Computed values

crystal; symmetry; system; observed; theory; remark; result
SiP; I4mm; -; SiP (Cmc21): volume 20.64 Å³/atom (293 K, diffraction); PET-OMAD-S (machine-learned potential); -; volume 15.5 Å³/atom
BaZrF6; Cmme; -1.5% biaxial strain in the (001) plane; -; evGW@r2SCAN; -; theoretical smallest direct gap 12.02 eV
CuInSiS4; I-4; -0.5% biaxial strain in the (001) plane; -; DFT-PBEsol; -; "lowest optical phonon at the zone centre (negative if imaginary) 83.99 cm⁻¹; mean electronic relative permittivity 7.221; long-wavelength refractive index (mean over directions) 2.687"
SiPt; Pm3̄m; -; SiPt (Pnma): volume 14.95 Å³/atom (diffraction); PET-OMat-S (machine-learned potential); -; volume 14.5 Å³/atom
Au₄Ag₄Ge; I4/mmm; -; -; DFT-HSE06; -; theoretical band gap 0.00 eV
CoNiCuSn2; P3m1; +2% biaxial strain in the (11-20) plane; -; DFT-r2SCAN; -; strain normal to the (11-20) plane -1.717 %
ScO₂; P1̄; -; -; WC; -; density of states within about 0.2 eV of the Fermi level 0.321 states/eV per atom
AlCuScLi; F4̄3m; -; -; DFT-PBEsol; -; "density of states within about 0.2 eV of the Fermi level 0.122 states/eV per atom; shear modulus (Hill average) 67.92 GPa; Young's modulus (Hill average) 161.3 GPa; elastic constant C11 150.2 GPa; elastic constant C12 54.01 GPa; elastic constant C44 85.57 GPa"
Ag₅Hf; P6̄2m; -; -; r2SCAN+SOC; -; volume 17.7 Å³/atom
Zn₃SeTe₂; Imm2; -; -; DFT-r2SCAN; -; mean electron effective mass 0.12 m_e
ordered Sn₀.₂₅Si₀.₇₅; Pmmn; -; -; DFT-r2SCAN; -; volume 23.4 Å³/atom
SnInYSrO₆; R3; -; -; DFT-r2SCAN; -; formation energy -2.57 eV/atom
ordered GaAs₀.₂₅P₀.₇₅; Amm2; -; GaAs0.25P0.75 (alloy, F-43m): band gap 2.12 eV (300 K, indirect, single-crystal epitaxial film, optical measurement); DFT-PBEsol; -; theoretical band gap 0.77 eV
Na3H2F; P-3m1; -; -; DFT-PBEsol; -; elastic Debye temperature 488.0 K
ZnTa₄GeC₂; P6̄m2; -; -; PET-OMAD-S (machine-learned potential); without LO-TO splitting; highest zone-center phonon frequency 670 cm-1
Sc₃GeS₂; P3̄m1; -; -; SG4; -; density of states within about 0.2 eV of the Fermi level 0.474 states/eV per atom
Al3Ga2PAs4; Imm2; -; -; DFT-PBEsol; -; formation energy -0.41 eV/atom
In₂Ge₂Ga₂Te₅Se; Amm2; -; -; HISS; -; density of states within about 0.4 eV of the Fermi level 0.286 states/eV per atom
BaNiSO; Cmcm; -; -; DFT-r2SCAN; -; bulk modulus 70 GPa
Mg2ZnCdPt2O8; Imm2; -; -; DFT-PBEsol; -; formation energy -1.44 eV/atom
ZnBe₂SSe₂; Cmc2₁; -; -; TPSS; -; theoretical band gap 3.34 eV
Zn₃AgKS₂O₂; Cm; -; -; SOGGA; -; mean electron effective mass 0.18 m_e
Al₂Co₃V; P4/mmm; [001] axis strained by +2.4%, remaining dimensions unchanged; -; DFT-r2SCAN; -; net magnetic moment 0.38 μB/atom
Al₂In₃P₄N; Imm2; -; -; DFT-PBEsol; without LO-TO splitting; highest zone-center phonon frequency 462 cm-1
Zr₃SiC; Pm3̄m; -; -; DFT-PBEsol; -; formation energy -0.52 eV/atom
La₂O₂Te; I4/mmm; -; -; DD-RSH-CAM; doubtful: the k-points may have missed a band edge, or a crossing of bands; theoretical band gap 3.00 eV
Pb3Ge2Se2Te3; R3m; -; -; DFT-r2SCAN; -; theoretical band gap 0.95 eV
GaPt₂Sc₃; P4/mmm; -; -; DFT-PBEsol; -; lowest optical phonon at the zone centre (negative if imaginary) 68.38 cm⁻¹
SnCa; Cmcm; -; -; DFT (LDA); without LO-TO splitting; highest zone-center phonon frequency 190 cm-1
AgMgF₄; P2₁/c; -; -; DFT-r2SCAN; without LO-TO splitting; highest zone-center phonon frequency 493 cm-1
Cd₃HgSeTe₃; P3m1; -; -; DFT-PBEsol; -; "elastic constant C44 11.50 GPa; Poisson's ratio (Hill average) 0.359; longitudinal speed of sound in a polycrystal 3.101 km/s; transverse speed of sound in a polycrystal 1.456 km/s; elastic Debye temperature 152.5 K"
HfPt3B; Pm-3m; -; -; mBEEF; -; density of states within about 0.2 eV of the Fermi level 0.710 states/eV per atom